[DFT-r2SCAN] K2InBiCl6 (R3): ΔE_f = -1.6 eV/atom
[DFT-PBEsol] potassium hexaiodotellurate (I4/m, no. 87): mean electronic dielectric constant ε_∞ = 6.247, zero-frequency electronic refractive index (directional average) = 2.499
[MACE-MPA-0 (machine-learned potential)] Pb2SnHgTe4 (lead tin mercury telluride) (P2/m, no. 10): VRH shear modulus G = 11.35 GPa, Young's modulus (Voigt–Reuss–Hill average) = 30.94 GPa, ν_VRH = 0.363, longitudinal acoustic velocity (polycrystalline average) = 2.598 km s⁻¹, transverse sound velocity v_t of the polycrystalline aggregate = 1.205 km s⁻¹, elastic-constant Debye temperature T_D = 125.9 K
[PBEsol+U+SOC] RbMnSb (rubidium manganese antimonide) (P4/nmm, no. 129): net spin moment = 0.0 μB per atom
[DFT-PBEsol] Al2W2O7 (aluminum tungsten oxide) (C2/m, no. 12), at p = 10 GPa: near-Fermi-level density of states (DOS, window half-width ≈ 0.4 eV) = 0.143 states/eV per atom
[DFT-HSE06] ordered Cd0.6Hg0.4S0.6Te0.4 (I-4m2, no. 119), uniaxial [001] strain of +2.4%: volume per atom = 29 Å3/atom
[SCAN] RhAgCuAl5 intermetallic (P3m1, no. 156): computed electronic band gap = 0.0 eV
[DFT (LDA)] USn intermetallic (R-3m, no. 166): computed electronic band gap = 0.0 eV
[DFT-r2SCAN] Cs4RbCuO2Se (P4/mmm, no. 123) (remark: doubtful): harmonic average of the effective mass of holes over crystal directions = 2.297 m_e
[DFT-PBEsol] La2CuIrAs2O2 (P-4m2), -3% biaxial strain in the (001) plane: computed electronic band gap = 0.0 eV
[SG4] HgZn2Te3 (mercury zinc telluride) (Imm2, no. 44): transverse sound velocity v_t of the polycrystalline aggregate = 1.714 km s⁻¹, elastic-constant Debye temperature T_D = 184.1 K
[OFR2] 1T-platinum diselenide (P-3m1, no. 164), sheared by +5.4% between the [1-100] and [11-20] axes: near-Fermi-level density of states (DOS, window half-width ≈ 0.2 eV) = 0.191 states/eV per atom, average v_F = 3.597 10⁵ m/s
[DFT-r2SCAN] CaPuO4 (R-3m): maximum atom-resolved spin moment = 2.638 Bohr magnetons
[WC] Rb2InGaAs2O (Cm, no. 8), at p = 3 GPa: effective mass of electrons = 0.15 m_e
[MACE-MPA-0 (machine-learned potential)] Pd2Sn intermetallic (Cmc21, no. 36): VRH shear modulus G = 31.03 GPa, Young's modulus (Voigt–Reuss–Hill average) = 85.07 GPa, ν_VRH = 0.371, longitudinal acoustic velocity (polycrystalline average) = 3.826 km s⁻¹, transverse sound velocity v_t of the polycrystalline aggregate = 1.734 km s⁻¹, elastic-constant Debye temperature T_D = 223.0 K
[DFT-PBEsol] Zn6SnSiNF (F-43m, no. 216) (remark: doubtful): near-Fermi-level density of states (DOS, window half-width ≈ 0.2 eV) = 0.296 states/eV per atom
[PET-OMat-S (machine-learned potential)] Mg4RhAu intermetallic (Cmmm, no. 65): bulk modulus B_0 = 61 GPa
[DFT-PBEsol] Pt (R-3m): volume per atom = 15 Å3/atom [experimental value: Pt (Fm-3m): volume = 15.08 Å³/atom (diffraction)]
[B3PW91] half-Heusler TiPtGe (F-43m, no. 216), (110) biaxial strain, ε_∥ = +2.4%, ε_⊥ = 0: computed minimum direct band gap = 2.760 eV
[RPA@PBEsol] Ti4CoAg3 intermetallic (P4/mmm, no. 123) (remark: doubtful: it includes the strain energy of another functional's geometry): ΔE_f = 0.0 eV/atom
[MGGAC] Sr2Te3 (strontium telluride) (P-1, no. 2), cell parameters taken from Sr2Se3: effective mass of electrons = 0.15 m_e
[DFT-HSE06] ordered Ga0.75Al0.25P0.25As0.75 (Pmm2, no. 25), uniaxial strain ∥ [100]: +3%, transverse dimensions constant: mean nearest-neighbor separation = 2.432 angstrom, smallest first-neighbour distance of gallium = 2.393 angstrom, distance from gallium to the furthest atom in its first coordination sphere = 2.486 angstrom
[vdW-DF-cx] BaYCu2Pb2 intermetallic (P-3m1, no. 164): volume per atom = 26 Å3/atom
[DFT-r2SCAN] LaPb2 intermetallic (Cmmm, no. 65) (remark: doubtful: it includes the strain energy of another functional's geometry): ΔE_f = -0.7 eV/atom [experimental value: LaPb2 (phase not stated): formation enthalpy = -0.6246 eV/atom (direct isoperibol calorimetry)]
[DFT-r2SCAN] Cd4PbTe5 (R-3m): computed electronic band gap = 0.0 eV
[optPBE-vdW] FrRb2TaTe4 (francium rubidium tantalum telluride) (P-42m, no. 111), P222 site ordering, fraction of unlike pairs = 67% (remark: doubtful: it includes the strain energy of another functional's geometry): ΔE vs. I-42m order = 6.953 meV/atom
[rev-vdW-DF2] WInOBr4 (C2/m), -4.5% biaxial strain in the (100) plane: distance from tungsten to the furthest atom in its first coordination sphere = 1.818 angstrom, strain component in the direction normal to (100) = 3.144 %
[rMS-RPBEl] CaRhAs (calcium rhodium arsenide) (P213, no. 198): ΔE_f = -0.8 eV/atom
[DFT-PBEsol] Pt5Ni7 intermetallic (Pmmm, no. 47): near-Fermi-level density of states (DOS, window half-width ≈ 0.4 eV) = 1.514 states/eV per atom, spin polarization near E_F = -41.76 %, maximum atom-resolved spin moment = 0.730 Bohr magnetons, ΔE (vs. P2 phase) = 7.05 meV/atom
[DFT-r2SCAN] Mn2FePd9 (P-3m1): net spin moment = 1.2 μB per atom
[DFT-HSE06] Sr3MoO6 (strontium molybdenum oxide) (C2/m, no. 12), at p = 20 GPa: optical absorption threshold at 10 per micron = 4.462 eV, R at 589 nm = 12.87 %, index of refraction n for 589 nm light = 2.119, extinction coefficient at 589 nm = 0.000, index of refraction n for 193 nm light = 1.542, extinction coefficient at 193 nm = 1.092
[PET-OMat-S (machine-learned potential)] ZrRh8 intermetallic (I4/mmm, no. 139): frequency of the lowest Γ-point optical mode (negative values denote imaginary frequencies) = 111.7 1/cm